Simulation summary

Q: What does PBEsol+SOC give for Te (No. 12) (at 2 GPa)?
A: The theoretical energy band gap is 0.0 eV.
As measured, Te (trigonal) at ambient pressure has a band gap of 0.32 eV (low (cryogenic) temperature).

Task: estimate the DFT-r2SCAN result for LaOCl (P4/nmm) (on the lattice of YOCl).
Answer: static relative permittivity 11
In experiments on LaOCl (P4/nmm), the static permittivity is 10.8 (nanostructure, along c).

Q: What does DFT-PBEsol give for SnSi3O8 (P3) (remark: doubtful)?
A: The direction-averaged hole mass m_h (harmonic mean) is 2.342 m_0.

Task: estimate the revPBE result for HfO2 (No. 137).
Answer: ΔE_f -3.3 eV/atom
When HfO2 (phase not stated) is measured, the formation enthalpy is -3.9574 eV/atom.